{"formula": "ordered Mg0.5Zn0.5O", "sg": "P3m1, No. 156", "case": "biaxially strained by -2% in the (0001) plane", "xc": "DFT-LDA", "calculated minimum vertical band gap [eV]": 1.651, "measured": "Mg0.5Zn0.5O (alloy, P63mc): band gap = 4.5 eV (film)"}
{"formula": "AgBiSbCl", "sg": "R3m, No. 160", "case": "pressurized to 1 GPa", "xc": "PET-OMat-S (machine-learned potential)", "volume [Å^3/atom]": 33.7}
{"formula": "InPbS2", "sg": "P4/mmm, No. 123", "xc": "MACE-MPA-0 (machine-learned potential)", "formation energy from the elements [eV/atom]": -0.44}
{"formula": "MnSeO5", "sg": "C2/c, No. 15", "xc": "PBE+U", "maximum site-projected spin moment [Bohr magnetons]": 3.520}
{"formula": "CaAl2", "sg": "P6/mmm, No. 191", "case": "P6/mmm symmetry prior to optimization", "xc": "DFT (PBE)", "formation energy from the elements [eV/atom]": -0.26, "measured": "CaAl2 (Fd-3m): formation enthalpy = -100 kJ/mol, or -0.346 eV/atom"}
{"formula": "Na2PtH4", "sg": "I4/mmm", "xc": "PBE0@PBE", "calculated minimum vertical band gap [eV]": 3.986}
{"formula": "ordered W0.5Mo0.5Te2", "sg": "Pmma, No. 51", "xc": "r2SCAN+rVV10", "remark": "doubtful", "reciprocal of the direction-averaged inverse hole effective mass [m₀]": 1.359}
{"formula": "GaAl2BN4", "sg": "Pmm2, No. 25", "xc": "rev-vdW-DF2", "volume [Å^3/atom]": 13.7}